Computed values

| compound | space group | functional | bulk elastic modulus [GPa] | measured |
|---|---|---|---|---|
| famatinite-type Cu3SbSe4 | - | PBE+D3 | 67 | - |
| Cr2GeC MAX phase | P63/mmc | BLYP | 153 | bulk modulus = 182 GPa (compression to 50 GPa) |
| CuAs2O4 | P42/mbc | optB88-vdW | 35 | - |
| PbF2 | Fm-3m | r2SCAN+D3 | 79 | bulk modulus = 60.7 GPa (β) |
| rock-salt CsF | Fm-3m | HSEsol | 26 | bulk modulus = 25 GPa (295 K, average of room-temperature measurements in Landolt-Börnstein) |
| hauerite (manganese disulfide) | Pa-3 | r2SCAN | 66 | bulk modulus = 76 GPa (hauerite, static compression) |
| CaFeSi2O6 | C2/c | PBE, Reuss's bound, as under hydrostatic pressure | 102 | bulk modulus = 120 GPa (hedenbergite) |
| hübnerite (manganese(II) tungstate) | - | vdW-DF2, under hydrostatic pressure | 112 | bulk modulus = 131 GPa (single crystal, high-pressure single-crystal diffraction of Macavei and Schulz) |